According to SevenNet-l3i5 (machine-learned potential), potassium lead tin oxide (K2PbSnO3) (C2) (-1% equibiaxial strain in (001)) has an energy relative to the unstrained structure of 0.511 meV atom⁻¹ and an average in-plane stress (σxx + σyy)/2 (tensile > 0) of -0.372 GPa.

At the MACE-MPA-0 (machine-learned potential) level, WTaGe2Si2 (P4mm) shows a single-crystal elastic constant C44 of 120.3 GPa, a Poisson's ratio (Voigt–Reuss–Hill average) of 0.217, a longitudinal sound velocity vl (polycrystalline) of 5.665 km s⁻¹, a vt (polycrystal) of 3.406 km s⁻¹ and a Debye characteristic temperature from elastic data of 456.3 K.

According to PBE, Zr2VIn2 (P4/mbm) has a largest local spin magnetic moment μ_spin of 2.230 μ_B.

Experiment gives Cu (Fm-3m) a bulk modulus of 137 GPa (fcc, 298 K). According to PBE, face-centered cubic copper has a bulk modulus K of 139 GPa.

At the HSE06@PBE level, potassium magnesium antimonide (KMgSb) (P4/nmm) ((001) biaxial strain, ε∥ = -3%, ε⊥ = 0) shows a theoretical min. direct gap of 2.016 eV.

According to rev-vdW-DF2, PbSi3C2Ge2 (P3m1) (P = 6 GPa) has a DOS within ~0.2 eV of EF of 0.182 states/eV per atom.

According to r2SCAN, BaTiGe (P4/nmm) (+1.6% biaxial strain in the (001) plane) has a length of lattice vector a of 4.372 Å, a length of lattice vector c of 10.47 Å, a ρ_calc of 4.279 g cm⁻³, a mean NN distance of 2.915 Å, a minimum distance from Ti to its nearest neighbors of 2.623 Å and a maximum first-shell Ti–neighbour separation r_max of 2.623 Å.

According to PBEsol, GeSi2N4 (Pm) (+2.4% biaxial strain in the (001) plane) has a cell volume per atom of 11.4 Å3/atom.

At the r2SCAN+rVV10 level, magnesium tin sulfide (MgSnS2) (P4/nmm) shows a formation energy per atom of -0.87 eV atom⁻¹.

According to GW (G₀W₀@PBE), ordered Ge0.5Si0.5O2 (Cmmm) has a theoretical min. direct gap of 5.182 eV.

According to MACE-MPA-0 (machine-learned potential), intermetallic Fe3Co4Pt5 (Pmmm) (remark: without LO-TO splitting) has an ω_max(Γ) of 218 cm-1.

At the rev-vdW-DF2 level, In2GaAl3P2N4 (P1) (+3.6% equibiaxial strain in (001)) shows a harmonic mean of the directional hole effective masses of 0.303 m_e.

According to HSE06@PBE, GaAl2BN4 (Fmm2) has a theoretical bandgap energy of 4.11 eV.

Experiment gives La (Fm-3m) a volume of 37.13 Å³/atom (diffraction). According to PBE, lanthanum metal (La) (Im-3m) has a cell volume per atom of 37.9 Å3/atom.

Measurements on NbNO (P21/c) find a band gap of 2.1 eV (film). At the HSE06@PBE level, β-NbNO (+3% equibiaxial strain in (001)) shows a theoretical min. direct gap of 3.012 eV.

Experimentally, unstrained Li3TaO4 (alloy, Fm-3m) has a smallest direct gap of 4.95 eV (diffuse reflectance). According to HSE06, trilithium tantalate (Li3TaO4) (Pmn2_1) (+1% uniaxial strain parallel to [001]) has a theoretical min. direct gap of 7.226 eV.